Computed values

Formula, Symmetry, System, experimental value, Functional, Remark, Result
Janus SnSSe, P3m1, "(0001) biaxial strain, ε∥ = +2.4%, ε⊥ = 0", "SnSSe (alloy, P-3m1): band gap = 1.59 eV (nanostructure, diffuse reflectance)", HSE06@PBE, -, calculated band gap 1.4 eV
CrMnV₂O₈, C2/m, (001) in-plane biaxial strain of -1%, -, DFT (LDA), -, net moment 0.6 μB/atom
Al2PAs, R3m, -, -, PET-OMAD-S (machine-learned potential), -, shear modulus (Hill average) 38.57 GPa; Young's modulus (Hill average) 98.95 GPa; elastic constant C11 136.6 GPa; elastic constant C12 51.18 GPa; elastic constant C13 41.35 GPa; elastic constant C33 141.9 GPa
Ag₂GaAlS₄, Ama2, -, -, DFT (LDA), doubtful: it includes the strain energy of another functional's geometry, energy relative to the I-4 order 90.67 meV/atom
Ga₄Al₂P₃Sb₃, P-4m2, P-4m2 atomic arrangement with 22% mixed pairs, -, MACE-MPA-0+D3(BJ) (machine-learned potential), -, energy of formation -0.2 eV/atom
SrBi2O6, P-31m, -, volume = 15.77 Å³/atom (diffraction), DFT-PBEsol, -, volume 16 Å³/atom
MoO3-II, P21/m, -, "MoO3 (orthorhombic alpha-MoO3, Pnma): smallest direct gap = 3.2 eV (nanostructure, diffuse reflectance spectroscopy)", GW (G0W0@PBE), -, calculated smallest direct gap 4.021 eV
CsNa₃V₂F₁₂, P-4m2, -, -, PBE+U, -, energy of formation -3.0 eV/atom